Simulation summary

According to GGA-PBEsol, the (11-20) surface of ferroelectric LiNbO3 (R3c) (5.1 Å film) has a computed Eg of 3.59 eV. In the lab, bulk LiNbO3 (R3c) shows an optical gap of 3.91 eV (UV absorption edge at an absorption coefficient of 20 cm-1). At the GGA-PBE level, a (112̄0) slab of InBP₂ (R3m, #160) (3.6 Å film) shows a computed Eg of 1.23 eV.